DFT results

Formula & Space group & System & measured & Method & Cell volume per atom [A^3/atom] \\
\hline
ZnP2 & P63/mmc & - & ZnP2 (P43212): volume 19.82 Å³/atom (diffraction) & HISS+SOC & 15.6 \\
α-Al3Y & - & - & - & rVV10 & 19.7 \\
MoW2N6 & C222 & - & - & MACE-MPA-0 (machine-learned potential) & 21.3 \\
InZn2Ca & Fm-3m & - & - & r2SCAN-L & 20.6 \\
Sr2GeTe5 & Cm & - & - & PET-OMat-S (machine-learned potential) & 35.2 \\
CuCo3NbTa & R3m & (0001) biaxial strain, ε = +1.5% & - & DFT (PBEsol) & 12.7 \\
CrVO4-type InPO4 & - & - & volume 11.75 Å³/atom (diffraction) & hybrid DFT (HSE06) & 12.3 \\
Ni2B & I4/mcm & at 6 GPa & Ni2B (I4/mcm) at ambient pressure: volume 8.82 Å³/atom (diffraction) & PET-MAD-S 1.6 (machine-learned potential) & 8.4 \\
NaLiZnGeSe4 & Pc & - & - & hybrid DFT (HSE06) & 25.8 \\
Mo6Ge2P & P-62m & - & - & DFT (PBEsol) & 14.6 \\
Ti2Pt2PbSi & R3m & - & - & PET-OMat-S (machine-learned potential) & 19.1 \\
LiBGeO4 & I-4 & - & volume 9.99 Å³/atom (diffraction) & optPBE-vdW & 10.3 \\
LaMnRuP2 & I-4m2 & - & - & DFT-LDA & 15.9 \\
Sc2RbCl7 & Cmmm & (001) biaxial strain, ε = -3% & - & DFT-LDA & 23.3 \\
Zn4MgS5 & I-4m2 & - & - & DFT (r2SCAN) & 20.2 \\
Pt2YBa & P4/mmm & - & - & DFT (PBEsol) & 23.4 \\